DFT results

PbHgTb (P-62m, no. 189) by DFT-r2SCAN -> cell volume per atom 27 A^3/atom
Tl2Li2SiSe4 (Ibam, no. 72) by r²SCAN+rVV10 -> crystallographic density Dx 5.69 g/cm^3, cohesive energy per atom 3.47 eV atom⁻¹
Na2ZnNCl (P4/mmm) by r²SCAN+rVV10 -> cell volume per atom 17 A^3/atom
tetragonal SnF2 by r²SCAN with independent particles and HSE06's gap, at 589 nm -> double refraction at 589 nm (if that is longer than the direct-gap wavelength) 0.035, n at 589 nm (for ħω < direct Eg) 1.86
MgCl2O4 (C2/m, no. 12) by r²SCAN+rVV10 (remark: without LO-TO splitting) -> top zone-centre optical mode 884 1/cm
LiGe2N3 (Cmc2_1, no. 36) by DFT-HSE06 -> theoretical VBM–CBM gap 4.4 eV; vs lab value: band gap = 4.16 eV
BeCaSi (P6_3/mmc, no. 194) by isotropic Eliashberg theory in PBEsol -> superconducting Tc within the isotropic approximation to Eliashberg theory 0.0 K
Sn6Y2Li (Cmmm, no. 65) by DFT-r2SCAN -> crystallographic density Dx 6.64 g/cm^3, energy above the lowest-energy combination of other phases 43 meV per atom, cohesive energy per atom 3.72 eV atom⁻¹, D(EF) 0.26 per eV per atom
ZrLi2Te3 (C2/m, no. 12) by r²SCAN, of the electrons alone, at long wavelengths -> refraction index 3.286, birefringence 0.578
GaCuBr4 (P-42c, no. 112) by r²SCAN, of the electrons alone -> refraction index 1.928, birefringence 0.080
Cu2ZnGeTe4 (I-4) by r²SCAN+rVV10 -> crystallographic density Dx 6.02 g/cm^3, energy above the lowest-energy combination of other phases 9 meV per atom, cohesive energy per atom 3.21 eV atom⁻¹, D(EF) 0.01 per eV per atom; vs lab value: Cu2ZnGeTe4 (stannite, I-42m): density = 6.067 g/cm³ (300 K, X-ray)
Al4Sb2O9 (R-3, no. 148) by DFT-HSE06 -> theoretical VBM–CBM gap 4.3 eV
GaZn3Lu (I4mm, no. 107), no spin by DFT-r2SCAN -> theoretical VBM–CBM gap 0.0 eV
RbSeO2F (Cm, no. 8) by DFT-HSE06 -> theoretical smallest direct band-gap energy Eg,dir 3.92 eV
Cs2O2 (Immm, no. 71) by DFT-r2SCAN -> εs 7
CaBe2As2 (P-3m1), temperature: 300, grain: 50 by Boltzmann equation in PET-MAD, on a structure that the potential relaxed and DFT didn't -> direction-averaged lattice thermal conductivity at room temperature from the phonon BTE with a machine-learning interatomic potential 22.76 W m-1 K-1, largest eigenvalue of the κl tensor at room temperature (MLIP + BTE) 27.12 W m-1 K-1, Boltzmann-transport lattice thermal conductivity κl along the poorest-conducting direction at room temperature from a machine-learned force field 14.03 W m-1 K-1, MLIP-based Boltzmann-transport lattice thermal conductivity anisotropy (highest/lowest direction) at room temperature 1.93, mean lattice contribution to the thermal conductivity at room temperature with all elements monoisotopic (Boltzmann equation, machine-learnt potential) 23.07 W m-1 K-1, MLIP-BTE average phonon linewidth normalized by frequency at room temperature 0.7 %
InCaTe2 (I4_1/amd, no. 141) by r²SCAN+rVV10 -> cell volume per atom 31 A^3/atom
TaS (P63/mmc) by DFT-r2SCAN -> formation energy -0.8 eV atom⁻¹
Al2Rb2Sb2O7 (P-3m1, no. 164) by DFT-HSE06 -> theoretical smallest direct band-gap energy Eg,dir 4.86 eV, crystallographic density Dx 4.04 g/cm^3, energy above the lowest-energy combination of other phases -55 meV per atom
CuRhH2 (R-3m, no. 166) by DFT-PBEsol -> intrinsic resistivity at 300 K 13 μΩ-cm
SnCa3S4 (Pmmm, no. 47) by DFT-HSE06 -> theoretical smallest direct band-gap energy Eg,dir 2.04 eV, crystallographic density Dx 3.21 g/cm^3, energy above the lowest-energy combination of other phases 39 meV per atom
ZrNbGaC (P-6m2) by DFT-r2SCAN -> cell volume per atom 16 A^3/atom
2H-FeCuO2 (P6_3/mmc, no. 194) by r²SCAN+U -> formation energy -1.3 eV atom⁻¹; vs lab value: FeCuO2 (R-3m): formation enthalpy = -1.38 eV/atom (single crystal, 298 K)
WPO4N (P4mm, no. 99) by TASK -> theoretical VBM–CBM gap 2.9 eV
Ca3TeO6 (R3, no. 146) by DFT-PBEsol -> formation energy -2.4 eV atom⁻¹
SbSeI (P3m1), carriers: electrons by PBEsol, with the gap widened to HSE06's -> electronic dielectric constant with a scissor shift to the HSE06 band gap 11.1, static relative permittivity εr with the bandgap opened to match HSE06 35.2
galena (PbS) by HSE06 with spin-orbit coupling -> E_inv (HSE06, negative for inverted bands) 0.31 eV, HSE06 band gap including spin–orbit coupling 0.31 eV, topological gap (HSE06) 0.00 eV
PtY2H4 (I4/mmm, no. 139) by DFT-r2SCAN -> magnetic moment per atom 0.0 μB/atom
LiNb3O8 (P-62m) by HSE06, of the electrons alone, at long wavelengths -> birefringence 0.254, refraction index 2.411
LiScC2N4 (P2/m, no. 10) by DFT-PBEsol -> cell volume per atom 11 A^3/atom
NdSBr (P2_1/c, no. 14) by DFT-r2SCAN -> high-frequency dielectric constant 5.01
AlHgCuBr6 (C2, no. 5) by DFT-HSE06 -> theoretical VBM–CBM gap 2.5 eV